{"formula": "Cs4Pd2Te3Se", "sg": "Cmc21", "case": "Cm order with 50% unlike pairs", "xc": "r²SCAN", "volume [Å³/atom]": 37}
{"formula": "cesium thallium gallium chloride Cs2TlGaCl6", "sg": "P4/mmm", "xc": "r²SCAN", "volume [Å³/atom]": 31}
{"formula": "SSeSn3Te", "sg": "C2", "xc": "PBEsol", "remark": "doubtful: it relaxed to a cell whose proportions differ from the given one's by over 8%", "volume [Å³/atom]": 27}
{"formula": "monoclinic benzene (C6H6)", "sg": "P21/c", "case": "at 1 GPa", "measured": "C6H6 (P21/c) at ambient pressure: volume 8.51 Å³/atom (296 K, diffraction)", "xc": "r2SCAN+D3(BJ)", "volume [Å³/atom]": 8}
{"formula": "intermetallic Nb8Re", "sg": "I4/mmm", "case": "external pressure of 4 GPa", "xc": "GFN1-xTB (tight binding)", "volume [Å³/atom]": 18}
{"formula": "titanium silicide Ti5Si", "sg": "R32", "case": "external pressure of 5 GPa", "xc": "r²SCAN", "volume [Å³/atom]": 16}
{"formula": "nickel zinc chloride NiZnCl6", "sg": "R-3", "xc": "SevenNet-0 (machine-learned potential)", "volume [Å³/atom]": 22}
{"formula": "lithium hafnium bromide Li2HfBr6", "sg": "P-31m", "xc": "vdW-DF", "volume [Å³/atom]": 29}
{"formula": "niobium tantalum indium carbide NbTaInC", "sg": "P-3m1", "xc": "r²SCAN", "volume [Å³/atom]": 16}
{"formula": "N3OTaY2", "sg": "Immm", "xc": "r²SCAN", "volume [Å³/atom]": 14}
{"formula": "intermetallic Ti2Cd", "sg": "P6_3/mmc", "measured": "Ti2Cd (I4/mmm): volume 18.36 Å³/atom (diffraction)", "xc": "MACE-MPA-0 (machine-learned potential)", "volume [Å³/atom]": 18}
{"formula": "InGa2P2Sb", "sg": "Imm2", "xc": "PET-OMAD-S (machine-learned potential)", "volume [Å³/atom]": 24}